Computed values

At the PET-MAD-S 1.6 (machine-learned potential) level, Si2GeSn in Pmm2 (remark: without LO-TO splitting) shows a highest optical phonon frequency at Γ of 453 1/cm. As measured, unstrained TiO2 (P42/mnm) has a highest zone-centre phonon of 828 cm⁻¹ (300 K, polarised Raman). According to DFT-LDA, rutile titanium dioxide (-3% equibiaxial strain in (100)) (remark: without LO-TO splitting) has a highest optical phonon frequency at Γ of 831 1/cm. According to PET-MAD-S 1.6 (machine-learned potential), GaAl2Cl9 in P-3m1 (remark: without LO-TO splitting) has a highest optical phonon frequency at Γ of 401 1/cm. At the LDA+U level, Cs2AuCuO4 in Amm2 (remark: without LO-TO splitting) shows a highest optical phonon frequency at Γ of 646 1/cm. At the DFT (PBEsol) level, chalcopyrite NaPN2 ((001) plane strained biaxially by -2.4%, remaining dimensions unchanged) (remark: without LO-TO splitting) shows a highest optical phonon frequency at Γ of 1123 1/cm. At the DFT-LDA level, a nanosheet of Sb2Te3 (antimony(III) telluride) (remark: without LO-TO splitting) shows a highest optical phonon frequency at Γ of 182 1/cm. According to PET-MAD-S 1.6 (machine-learned potential), BC2As in Pmm2 ((100) plane strained biaxially by +2%, remaining dimensions unchanged) (remark: without LO-TO splitting) has a highest optical phonon frequency at Γ of 938 1/cm. At the DFT (PBEsol) level, LuIn3 in Pm-3m (on the lattice of LaIn3) (remark: without LO-TO splitting) shows a highest optical phonon frequency at Γ of 111 1/cm. According to DFT (PBE), B2 MgAg (remark: without LO-TO splitting) has a highest optical phonon frequency at Γ of 195 1/cm. According to PET-MAD-S 1.6 (machine-learned potential), cubic CsO4Cl (remark: without LO-TO splitting) has a highest optical phonon frequency at Γ of 1079 1/cm. In experiments on ZnO (P63mc), the highest zone-centre phonon is 551.7 cm⁻¹ (single crystal, 10 K, inelastic neutron scattering). According to rigid-ion Morse (force field), ZnO in F-43m (remark: without LO-TO splitting) has a highest optical phonon frequency at Γ of 472 1/cm. At the DFT-LDA level, GaAl4As5 in Imm2 (under uniaxial strain of -0.5% in the [001] direction) (remark: without LO-TO splitting) shows a highest optical phonon frequency at Γ of 367 1/cm. At the DFT-LDA level, In4SbP3 in P-43m (remark: doubtful; without LO-TO splitting) shows a highest optical phonon frequency at Γ of 303 1/cm. At the DFT (PBEsol) level, VCoSi in F-43m ((001) plane strained biaxially by +3%, remaining dimensions unchanged) (remark: without LO-TO splitting) shows a highest optical phonon frequency at Γ of 350 1/cm. According to PET-OMAD-S (machine-learned potential), a sheet of PtTe2 (+4% biaxial strain in its plane) (remark: without LO-TO splitting) has a highest optical phonon frequency at Γ of 171 1/cm. At the PET-OMat-S (machine-learned potential) level, NaSb in P4/mmm (+2% biaxial strain in the (001) plane, other dimensions held) (remark: without LO-TO splitting) shows a highest optical phonon frequency at Γ of 160 1/cm. According to SevenNet-0 (machine-learned potential), KScTi2O6 in Amm2 (remark: without LO-TO splitting) has a highest optical phonon frequency at Γ of 744 1/cm. At the DFT (PBE) level, hcp ruthenium in P63/mmc (+1.5% equibiaxial strain in (10-10)) (remark: without LO-TO splitting) shows a highest optical phonon frequency at Γ of 227 1/cm. According to r2SCAN meta-GGA, CdSiBi2 in I-42d (remark: without LO-TO splitting) has a highest optical phonon frequency at Γ of 298 1/cm. At the PET-OMAD-S+D3(BJ) (machine-learned potential) level, Mo2Se3Te in P3m1 (-3% equibiaxial strain in (0001)) (remark: without LO-TO splitting) shows a highest optical phonon frequency at Γ of 361 1/cm. According to PET-OMat-S (machine-learned potential), Cs4Sn3S3 in Fmm2 (remark: without LO-TO splitting) has a highest optical phonon frequency at Γ of 315 1/cm. According to PET-MAD-S 1.6 (machine-learned potential), In3AlP2Sb2 in Amm2 (remark: without LO-TO splitting) has a highest optical phonon frequency at Γ of 352 1/cm. In experiments on Si0.5Ge0.5 (diamond-type random alloy, Fd-3m), the highest zone-centre phonon is 490 cm⁻¹ (film, 300 K, Raman scattering). According to MACE-MPA-0 (machine-learned potential), SiGe in Cm (+1.6% biaxial strain in the (010) plane, other dimensions held) (remark: without LO-TO splitting) has a highest optical phonon frequency at Γ of 382 1/cm. In the lab, unstrained Ga2O3 (β, C2/m) shows a highest zone-centre phonon of 766.7 cm⁻¹ (298 K, Ag(10), highest Raman-active mode). At the DFT (PBEsol) level, Ga2O3 (gallium(III) oxide) in C2/c (fixed Al2O3 cell) (remark: without LO-TO splitting) shows a highest optical phonon frequency at Γ of 782 1/cm.